rev-vdW-DF2 gives C24H12 (P21/c) (at 3 GPa) a calculated smallest direct gap of 2.310 eV. When C24H12 (P21/c) is measured, the optical gap is 2.8 eV (film, 100 nm, electron energy-loss spectroscopy). DFT (PBEsol) gives trigonal ordered Mg0.25Zn0.75S0.75Te0.25 (P3m1) a calculated smallest direct gap of 0.316 eV. DFT (r2SCAN) gives Cs4Sr2Cl4IBr3 (Amm2) a calculated smallest direct gap of 4.847 eV. DFT (LDA) gives SrTiO3 (Amm2) (remark: doubtful) a calculated smallest direct gap of 2.177 eV. Experiment gives SrTiO3 (cubic perovskite, Pm-3m) a smallest direct gap of 3.77 eV (single crystal, 300 K, spectroscopic ellipsometry).